First-principles data

With GGA-PBEsol, we obtain for CrNiCo4Al2 [R-3m] a bulk elastic modulus of 207 GPa.

Calculations on antiperovskite La3InO [Pm-3m] with r²SCAN yield a bulk elastic modulus of 70 GPa.

With SevenNet-0 (machine-learned potential), we obtain for CaSn2Se3 [P-3m1] a bulk elastic modulus of 50 GPa.

With GGA-PBEsol, we obtain for NiSn [C2/m] a bulk elastic modulus of 132 GPa.

With PET-OMat-S (machine-learned potential), we obtain for IrNiSi [P4/nmm] a bulk elastic modulus of 219 GPa.

Calculations on ordered Zn2PdGa0.5Al0.5 [P-6m2] with PET-OMat-S (machine-learned potential) yield a bulk elastic modulus of 102 GPa.

Calculations on Nb2Ru [P-3m1] with MACE-MPA-0 (machine-learned potential) yield a bulk elastic modulus of 230 GPa.

With MACE-MPA-0 (machine-learned potential), we obtain for PdPt4Ni3 [I4/mmm] a bulk elastic modulus of 216 GPa.

In the lab, MgTiO3 (R-3) shows a bulk modulus of 161 GPa (single crystal, high-pressure single-crystal X-ray diffraction). Calculations on orthorhombic perovskite MgTiO3 [Pnma] with MACE-MPA-0 (machine-learned potential) yield a bulk elastic modulus of 186 GPa.

Experimentally, NpAs (Fm-3m) has a bulk modulus of 75.3 GPa (295 K, High-pressure X-ray diffraction). Calculations on CsCl-type NpAs with rVV10 yield a bulk elastic modulus of 86 GPa.

Calculations on LiTaPtZn [F-43m] with r²SCAN yield a bulk elastic modulus of 173 GPa.

With MACE-MPA-0 (machine-learned potential), we obtain for AgCu2 [Cmcm] a bulk elastic modulus of 106 GPa.

With GGA-PBEsol, we obtain for Os5Sn2Si [I4/mmm] a bulk elastic modulus of 241 GPa.

With PET-OMAD-S (machine-learned potential), we obtain for Cu2Ag3Sn [Cmmm] (remark: doubtful: it relaxed to a cell whose proportions differ from the given one's by over 8%) a bulk elastic modulus of 110 GPa.

Calculations on Al3BAs4 [Cm] (same cell size and shape as Ga3BAs4) with GFN1-xTB (tight binding) yield a bulk elastic modulus of 51 GPa.

In experiments on MnGe (cubic B20, P213), the bulk modulus is 106 GPa (powder, neutron diffraction under pressure). Calculations on MnGe [Pm-3m] with LDA (remark: doubtful: the cell is unstable against strain in DFT) yield a bulk elastic modulus of 198 GPa.